First-principles data

We ran r²SCAN+rVV10 on NaCs2Sb (Fm-3m) (remark: without spin-orbit coupling) and found that its theoretical band gap is 0.00 eV. We ran DD-r²SCANH with spin-orbit coupling on CuAlTeSe (Cc) and found that its theoretical band gap is 2.30 eV. When ThNi2H6 (P-62m) is calculated with r2SCAN meta-GGA, the theoretical band gap is 0.00 eV. When Bi5AgS8 (C2/m) is calculated with HSE06 hybrid DFT, the theoretical band gap is 0.88 eV. When CdAg2GeTe4 (I-4) is calculated with HSE06 hybrid DFT, the theoretical band gap is 0.79 eV. We ran HSE06 hybrid DFT on α-CdSO4 and found that its theoretical band gap is 5.26 eV. We ran HSE06 hybrid DFT on Ca(OH)Cl (P63mc) and found that its theoretical band gap is 6.90 eV. Experiment gives Ga4V2Hf (I4/mmm) a band gap of 0 eV (a metal, no gap). When Ga4V2Hf (I4/mmm) is calculated with r2SCAN meta-GGA, the theoretical band gap is 0.00 eV. When MgSeO3 (Pnma) is calculated with HSE06 hybrid DFT, the theoretical band gap is 5.61 eV. We ran HSE06 hybrid DFT on PdSbO4 (Cmmm) and found that its theoretical band gap is 0.00 eV. When NiFe4 (R-3m) is calculated with r2SCAN meta-GGA, the theoretical band gap is 0.00 eV. When InY4N3 (P63/mmc) is calculated with r2SCAN meta-GGA, the theoretical band gap is 0.00 eV. In the lab, Mg2PN3 (Cmc21) shows an optical gap of 5.0 eV (at an unstated temperature, by diffuse reflectance spectroscopy). When wurtzite-derived Mg2PN3 is calculated with DD-RSH-CAM, the theoretical band gap is 6.02 eV. When AsTeSe2 (P1) is calculated with HSE06 hybrid DFT, the theoretical band gap is 1.69 eV. We ran r²SCAN+U on MnF4 (I41/a) and found that its theoretical band gap is 2.56 eV. When GaPdLi2 (F-43m) is calculated with r²SCAN+rVV10, the theoretical band gap is 0.00 eV. We ran r2SCAN meta-GGA on GeSeS (P21/c) and found that its theoretical band gap is 2.21 eV. We ran HSE06 hybrid DFT on Rh2Te3 (R-3c) and found that its theoretical band gap is 0.00 eV. In the lab, CdSe (P63mc) shows a band gap of 1.8 eV (0 K). When wurtzite CdSe (P63mc) is calculated with HSE06+D3, the theoretical band gap is 1.64 eV. We ran r²SCAN+rVV10 on Ba(C6H4O2N)(NO3) (P-1) and found that its theoretical band gap is 3.68 eV. When ZnSc2S (Cmcm) is calculated with r2SCAN meta-GGA, the theoretical band gap is 0.00 eV. When HgC4H10S2 (C2/c) is calculated with evGW0, the theoretical band gap is 5.04 eV. When TeF6 (Pnma) is calculated with HSE06 hybrid DFT, the theoretical band gap is 7.16 eV. When CoGeO3 (C2/c) is calculated with r2SCAN meta-GGA, the theoretical band gap is 1.03 eV. We ran r²SCAN+rVV10 on Sn2HgMgP4 (I-4) and found that its theoretical band gap is 0.98 eV. We ran r2SCAN meta-GGA on Y2MoO6 (I-42m) and found that its theoretical band gap is 3.93 eV. We ran r²SCAN+rVV10 on cubic perovskite CaCsCl3 and found that its theoretical band gap is 6.11 eV. When scheelite-type BaWO4 (I41/a) is calculated with HSE06 hybrid DFT, the theoretical band gap is 6.34 eV. When Cd2Ge2AsP3 (C2) is calculated with an optimally tuned hybrid with spin-orbit coupling, the theoretical band gap is 1.31 eV. When Mo3WSe8 (P-6m2) is calculated with r²SCAN+rVV10, the theoretical band gap is 0.98 eV. We ran r2SCAN meta-GGA on TlLi (Pm-3m) and found that its theoretical band gap is 0.00 eV. When Sc2O2Se (P63/mmc) is calculated with HSE06 hybrid DFT, the theoretical band gap is 2.17 eV.